Simulation summary

GeSi11 (Pmm2) (+3% uniaxial strain along [010]) was studied in GFN1-xTB (tight binding) (remark: without LO-TO splitting), where its highest optical phonon frequency at Γ equals 438 1/cm.

GeSi3 (P3m1) (on the lattice of SnSi3) was studied in GFN1-xTB (tight binding) (remark: without LO-TO splitting), where its highest optical phonon frequency at Γ equals 392 1/cm. In the lab, Si0.75Ge0.25 (diamond-type random alloy, Fd-3m) shows a highest zone-centre phonon of 502 cm⁻¹ (film, 300 K, Raman scattering).